First-principles data

According to DFT-r2SCAN, Ag5 Al10 Cd1 (space group Imm2, No. 44) (intermediate pair configuration) (remark: doubtful: the cells may differ in a second way, such as a distortion that only some of them made, so their differences needn't come from the stated change) has an energy change ΔE on forming the pair from isolated defects of -0.044 eV.

According to DFT-r2SCAN, hafnium replacing strontium (Hf(Sr)) in O3 Si1 Sr1 (space group Pm3̄m, No. 221) (substitution level 1/8) (remark: doubtful) has a net spin magnetic moment per cell of 0.222 Bohr magnetons and a maximum site-projected spin moment of 0.019 Bohr magnetons.

At the r2SCAN+SOC level, silicon replacing gallium (Si(Ga)) in Ga2 Sc1 Zn2 (space group I4/mmm, No. 139) (substitution level 1/10) shows a DOS near E_F (about ±0.4 eV) of 0.236 states/eV per atom.

According to r2SCAN+SOC, Ta6 Zn7(101̄1) (space group R3̄m, No. 166) (8.5 Å thin film) has a DOS near E_F (about ±0.2 eV) of 0.862 states/eV per atom.

According to PET-MAD-S 1.6+D3(BJ) (machine-learned potential), Sb2 Se1 Te2 (space group P2₁/m, No. 11) (remark: without LO-TO splitting) has a highest phonon wavenumber at q = 0 (without LO–TO splitting) of 191 cm^-1. As measured, Sb2 Se1 Te2 (rhombohedral tetradymite-type, R-3m) has a highest zone-centre phonon of 168 cm⁻¹ (300 K, polarised micro-Raman).

At the DFT-HSE06 level, a neutral gold-on-aluminum antisite (Au(Al)) in Al1 Au3 Pd4 (space group I4/mmm, No. 139) (32-atom supercell) shows a DOS near E_F (about ±0.4 eV) of 0.244 states/eV per atom.

At the optB88-vdW level, VMoNbS6 (space group Cm) shows a DOS near E_F (about ±0.2 eV) of 0.403 states/eV per atom.

According to DFT (LDA), Sc1 Sn1 Te1(101) (space group P4/nmm, No. 129) (11.1 Å thin film) has a vacuum work function of 4.9 eV.

According to DFT-PBEsol, Br6 Fr2 W1(111) (space group Fm3̄m, No. 225) (12.3 Å thin film) has a DOS near E_F (about ±0.2 eV) of 1.363 states/eV per atom.

At the BEEF-vdW level, HfZrTi2S4Se4 (space group C2/m) (remark: doubtful: it includes the strain energy of another functional's geometry) shows an E_mix (ref. HfTiS₂Se₂ and ZrTiS₂Se₂, both P3̄m1) of 0.257 meV/atom.

According to DFT-PBEsol, the (100) surface of SrMgPt2Zn (space group I-4m2) (4.2 Å film) has a vacuum work function of 3.3 eV.

At the HSE03 level, the (110) surface of InGaSb2 (space group I-42d) (6.7 Å film) shows a calculated bandgap energy of 0.5 eV. As measured, bulk Ga0.5In0.5Sb (alloy, F-43m) has a band gap of 0.34 eV.

According to DFT (LDA), Al1 Au1 Ca1(101̄0) (space group P6̄2m, No. 189) (18.5 Å thin film) has a vacuum work function of 3.0 eV.

According to DFT-PBEsol, Cs2 Pd1 Se2 (space group Immm, No. 71) has a G_VRH of 11.04 GPa, a Young's modulus (Voigt–Reuss–Hill average) of 29.37 GPa, a ν (Hill average) of 0.331, a polycrystalline longitudinal sound velocity of 2.778 km/s, a transverse sound velocity v_t of the polycrystalline aggregate of 1.397 km/s and a θ_D from elastic constants of 148.3 K.

According to DFT-HSE06, the (110) surface of La3Pd (space group Cmcm) (3.7 Å film) (remark: doubtful: it includes the strain energy of another functional's geometry) has a surface formation energy of 0.9 J m-2.

According to v2-sregTM, Au4 Bi1 Pd4 (space group I4/mmm, No. 139) has a DOS near E_F (about ±0.2 eV) of 0.369 states/eV per atom.

According to DFT-PBEsol, a neutral oxygen vacancy (V(O)) (site 2 of 2) in In1 O3 Sc1 (space group R3, No. 146) (supercell size: 40 atoms, reference: pure elements) has a formation enthalpy of 3.9 eV.

According to r2SCAN0, chromium replacing molybdenum (Cr(Mo)) in Mo1 O5 Sr2 (space group C2/m, No. 12) (substitution level 1/4) has a calculated widest band gap in the vicinity of the Fermi level of 3.458 eV and a calculated HOMO-LUMO gap of 3.458 eV.

At the DFT-r2SCAN level, a neutral C-on-N antisite (site 1 of 3) in Ta2V2CN3 (space group P3m1) (32-atom cell) shows a DOS near E_F (about ±0.4 eV) of 0.644 states/eV per atom.

According to HISS, a slab cut parallel to the (110) plane of F4 O2 Rb2 Te1 (thickness ≈ 10 Å, indexed as {10-10} in the underlying hexagonal cell, Cs substituted for the outermost Rb) has a calculated minimum vertical band gap of 6.085 eV.

According to DFT-PBEsol, Ca2 H6 Ru1(111) (space group Fm3̄m, No. 225) (8.2 Å thin film) has a calculated minimum vertical band gap of 2.491 eV.

At the DFT-r2SCAN level, lanthanum replacing hafnium (La(Hf)) (site 1 of 2) in ordered HfGe₀.₅Si₀.₅O₄ (space group C2, No. 5) (substitution level 1/4) shows a net spin magnetic moment per cell of 1 Bohr magnetons and a maximum site-projected spin moment of 0.209 Bohr magnetons.

At the r2SCAN+SOC level, Ca1 Pt3 Sc2(110) (space group P4/mmm, No. 123) (9.2 Å thin film) shows a calculated bandgap energy of 0.0 eV.

At the DFT-r2SCAN level, the (100) surface of MnFe2Ni3 (space group P4/nmm) (10.4 Å film) shows a vacuum work function of 4.5 eV.